## wurtzite AlN, +1.6% biaxial strain in the (10-10) plane
CHGNet 0.3.0+D3(BJ) (machine-learned potential) results
atomic volume: 10.6 A^3/atom
expt.: unstrained AlN (P63mc): volume 10.43 Å³/atom (diffraction)

## SrCaTi2O6 (Cmmm), +2% biaxial strain in the (001) plane
DFT-r2SCAN results
atomic volume: 11.9 A^3/atom

## hcp Rh (P63/mmc), +2.4% uniaxial strain along [11-20]
DFT-PBE results
atomic volume: 14.2 A^3/atom
expt.: unstrained Rh (Fm-3m): volume 13.75 Å³/atom (diffraction)

## Co4GeSi3 (R3), at 5 GPa
DFT-r2SCAN results
atomic volume: 10.7 A^3/atom

## Nb2O6RbSc (I-42m)
DFT-PBE results
atomic volume: 12.6 A^3/atom

## AlCo4Fe2In (R-3m), +3.6% biaxial strain in the (0001) plane
DFT-PBE results
atomic volume: 13.1 A^3/atom

## Zn6PAs3 (R-3m)
DFT-r2SCAN results
atomic volume: 19.5 A^3/atom

## GeSi3 (R-3m)
MACE-MPA-0 (machine-learned potential) results
atomic volume: 21.1 A^3/atom

## AlBAsSb (R3m)
r²SCAN+rVV10 results
atomic volume: 19.1 A^3/atom

## FeLa2O6Sc (R-3), +3% uniaxial strain along [0001]
DFT-PBE results
remark: doubtful: the cells may be in different spin or electronic states, so their differences needn't come from the stated change
atomic volume: 12.7 A^3/atom

## Sn3GeO8 (Immm)
rigid-ion Morse (force field) results
atomic volume: 11.3 A^3/atom

## CdIn2SnO6 (P-6m2)
DFT-r2SCAN results
atomic volume: 13.8 A^3/atom